First-principles data

We ran DFT-LDA on ordered Sn0.5Ge0.5Te2 (P-3m1, No. 164) (remark: doubtful: it includes the strain energy of another functional's geometry) and found that its formation energy per atom is -0.05 eV per atom.

When PbSi2N4 (Imma) is calculated with GLLB-SC, the electron band mass is 0.28 m_e.

We ran revTPSS on WAg (Pmma, No. 51) and found that its formation energy per atom is 0.68 eV per atom.

When ordered In0.5Ga0.5Sb (P3m1, No. 156) is calculated with revTPSS, the average volume per atom is 31.8 Å³ per atom.

We ran GGA-PBE on YScAl2O6 (P-3m1, No. 164) (ε_biax = +1% in the (10-10) plane, all other strains zero) and found that its average nearest-neighbour interatomic distance is 1.950 Å, its smallest first-neighbour distance of aluminum is 1.862 Å and its longest Al–X distance (X = first-shell neighbor) is 1.952 Å.

We ran GGA-PBE on SiC (silicon carbide) (R-3m, No. 166) (uniaxial strain ε = +1.6% along [11-20]) and found that its average volume per atom is 11.2 Å³ per atom. When unstrained SiC (27-layer polytype, R3m) is measured, the volume is 10.34 Å³/atom (diffraction).

When ordered GeS0.25Se0.75 (Pm, No. 6) is calculated with DFT-LDA, the electron band mass is 0.23 m_e.

We ran DFT-LDA on GeBi2Se2Te2 (R-3m) and found that its formation energy per atom is -0.10 eV per atom.

When Pb2Sn8Se5Te5 (Cm, No. 8) is calculated with r²SCAN (remark: doubtful: the gap is so narrow that the bands may be inverted), the electron band mass is 0.30 m_e.

We ran SevenNet-0 (machine-learned potential) on Sr2InNbO6 (P4/mmm) and found that its average volume per atom is 14.3 Å³ per atom. In experiments on Sr2InNbO6 (P21/c), the volume is 13.36 Å³/atom (diffraction).

We ran SevenNet-0+D3(BJ) (machine-learned potential) on Y2OTe2 (P-6m2, No. 187) (uniaxial strain ε = +2% along [0001]) and found that its E(ε) − E(0) is 4.248 meV per atom and its uniaxial stress σ (positive in tension) is 2.510 GPa.

We ran GGA-PBEsol on Mn3Se2 (P4mm, No. 99) (+2.25% shear deformation between [100] and [001]) and found that its average nearest-neighbour interatomic distance is 2.394 Å, its smallest first-neighbour distance of manganese is 2.367 Å and its longest Mn–X distance (X = first-shell neighbor) is 2.590 Å.

We ran r²SCAN on an atomically thin sheet of InGe2SbS5 (ε_biax = +1.2% in plane) (remark: doubtful) and found that its ionization potential (IP) is 5.62 eV.

When ordered Mg0.875Zn0.125Se (Cmmm, No. 65) is calculated with HSE03, the theoretical Eg^dir is 1.993 eV.

We ran MACE-MPA-0 (machine-learned potential) on MgCdZn2O4 (Cm, No. 8) ((001) biaxial strain, ε = -2%) and found that its E(ε) − E(0) is 4.518 meV per atom and its ⟨σ∥⟩ (tension positive) is -2.763 GPa.

We ran MEAM (force field) on rock-salt titanium nitride ((110) biaxial strain, ε = -1.5%) and found that its average volume per atom is 9.3 Å³ per atom. Measurements on unstrained TiN (Fm-3m) find a volume of 9.51 Å³/atom (diffraction).

When Co2SbAsS2 (P21, No. 4) ((001) biaxial strain, ε = -1.6%) is calculated with GGA-PBE, the average volume per atom is 15.2 Å³ per atom.

When a sheet of ScGe2SbS5 (+1.5% biaxial strain in its plane) is calculated with GGA-PBEsol (remark: doubtful), the E_vac − E_CBM is 5.73 eV.

We ran GGA-PBEsol on Sn2Ge5Si (Fmm2) and found that its average volume per atom is 25.2 Å³ per atom.

When W2MoO9 (Cmmm, No. 65) is calculated with PET-MAD-S 1.6 (machine-learned potential), the average volume per atom is 14.9 Å³ per atom.

When VMoS2Te2 (P-6m2, No. 187) is calculated with DFT-LDA, the net spin moment is 0.00 Bohr magnetons per atom.

We ran PBE+D3(BJ) on Ag2H2PCl (Amm2) and found that its longest Ag–X distance (X = first-shell neighbor) is 2.981 Å.

We ran MACE-MPA-0 (machine-learned potential) on CdHgZn2Se4 (P3m1, No. 156) ((11-20) biaxial strain, ε = +1%) and found that its average volume per atom is 27.3 Å³ per atom.

We ran PBE+D3(BJ) on HfCl4 (hafnium tetrachloride) (P2/c, No. 13) and found that its electron band mass is 2.61 m_e.

When La2Si2O7 (lanthanum disilicate) (Fd-3m, No. 227) (uniaxial strain ε = -1.6% along [001]) is calculated with MACE-MPA-0+D3(BJ) (machine-learned potential) (remark: without LO-TO splitting), the top zone-centre optical mode is 689 1/cm.

When ordered HgSe0.4Te0.6 (C2, No. 5) ((001) biaxial strain, ε = +1.5%) is calculated with Stillinger-Weber (force field), the average volume per atom is 31.8 Å³ per atom.

When ordered Sb2S1.5Se1.5 (Pm, No. 6) (+1% [010] uniaxial strain, lateral dimensions fixed) is calculated with r2SCAN+D3(BJ), the electron band mass is 0.39 m_e.

When GaAs (gallium arsenide) (P63/mmc, No. 194) (in the unit cell of AlAs) is calculated with r²SCAN, the electronic density of states near the Fermi level (within about 0.2 eV) is 0.357 states/eV per atom and the average Fermi velocity is 8.117 10⁵ m/s.

When CdNiO2 (P3m1) (on the lattice of CdZnO2) is calculated with r²SCAN, the electronic density of states near the Fermi level (within about 0.2 eV) is 0.430 states/eV per atom, the average Fermi velocity is 2.042 10⁵ m/s, the spin polarization P close to the Fermi level is -93.88 % and the highest spin magnetic moment among all atomic sites is 1.583 μ_B.

When Pt2AgIn (P4/mmm, No. 123) is calculated with MACE-MPA-0 (machine-learned potential), the formation energy per atom is -0.30 eV per atom.

We ran SCAN on cubic Rb3Bi (uniaxial strain ε = -0.75% along [111]) and found that its theoretical Eg^dir is 0.582 eV.

We ran PET-OMAD-S (machine-learned potential) on fluorite MgF2 (Fm-3m) (-2% uniaxial strain along [110]) and found that its average volume per atom is 10.0 Å³ per atom. In experiments on unstrained MgF2 (P42/mnm), the volume is 10.88 Å³/atom (diffraction).